First-principles data

- HgBe4Se2Te3 (space group R3m, No. 160): TPSS calculated bandgap energy 0.35 eV
- ordered Sc0.5Al0.5N (space group P4/mmm, No. 123), +2.4% biaxial strain in the (001) plane: DFT-LDA calculated bandgap energy 0.49 eV
- barium zinc oxide (BaZnO2) (space group R-3m, No. 166), at 3 GPa: HSE calculated bandgap energy 3.90 eV
- ordered Hf0.5Zr0.5S1.5Te0.5 (space group P3m1, No. 156): M06-SX calculated bandgap energy 0.00 eV
- Mg4Pt3AuGa2 (space group C2, No. 5), +3% biaxial strain in the (001) plane: WC calculated bandgap energy 0.00 eV
- Ti3Mo4 (space group R3m): GGA-PBEsol calculated bandgap energy 0.00 eV
- ordered Si0.5Ge0.5 (space group R-3m, No. 166), +3% biaxial strain in the (11-20) plane, other dimensions held: HSE calculated bandgap energy 0.80 eV; vs observed: Si0.5Ge0.5 (alloy, amorphous): optical gap 1.43 eV (film, hydrogenated a-Si,Ge:H, about 50 at.% Ge, magnetron sputtered, Tauc plot)
- ZrSn2S4Se2 (space group P3m1, No. 156), +3% uniaxial strain along [11-20]: HSE06+D3(BJ) calculated bandgap energy 1.20 eV
- β-elemental tin, -2% biaxial strain in the (110) plane: GGA-PBEsol calculated bandgap energy 0.00 eV; vs observed: unstrained Sn (I41/amd): band gap 0 eV (a metal, no gap)
- Be2CuGaTe4 (space group I-42m, No. 121): HSE calculated bandgap energy 1.62 eV
- ordered SnS0.4Se0.6 (space group R-3m, No. 166), on the lattice of Pb5S2Se3: HSE calculated bandgap energy 0.00 eV
- Mg5Pd (space group P-62m, No. 189): HSE03 calculated bandgap energy 0.00 eV